First-principles data

Formula & Symmetry & Case & Method & Remark & Theoretical VBM–CBM gap [eV] & lab value \\
\hline
NdBiTe & #129 & - & r²SCAN+rVV10 & 4f levels left out & 0.00 & - \\
Al₂Nb₆O₁₁ & #164 & - & hybrid DFT (HSE06) & - & 1.75 & - \\
In₃AlF₆ & #148 & - & an optimally tuned hybrid with spin-orbit coupling & - & 3.82 & - \\
Mg₂ZnF₆ & #58 & - & DD-r²SCANH with spin-orbit coupling & - & 11.94 & - \\
Cs₅As₆F & #187 & - & hybrid DFT (HSE06) & - & 1.23 & - \\
Au₂SnS₂ & #14 & - & hybrid DFT (HSE06) & - & 1.31 & - \\
NaTaNb2O5F6 & C2/c & - & r²SCANh & - & 4.65 & - \\
Cs₃AgZnGaSb₃ & #11 & ISPIN = 1 & HSE06+D3 & - & 0.97 & - \\
W₂MnCoB₂ & #31 & - & DFT (r2SCAN) & - & 0.00 & - \\
LiGa₂PS₂ & #36 & - & r²SCANh & - & 2.84 & - \\
Bi₃SbO₇ & #2 & - & hybrid DFT (HSE06) & - & 3.53 & band gap 2.71 eV (powder, UV-vis diffuse reflectance) \\
Na₅LiAl₂F₁₂ & #146 & - & TASK & - & 11.18 & - \\